* hafnium trisulfide (HfS<sub>3</sub>) in P2<sub>1</sub>/m, (001) biaxial strain, ε = +4.5%: r²SCAN+rVV10 calculated direct band gap 1.563 eV [lab value: HfS3 (monoclinic ZrSe3-type, P21/m): smallest direct gap 2.3 eV (nanostructure, UV-vis-NIR absorption)]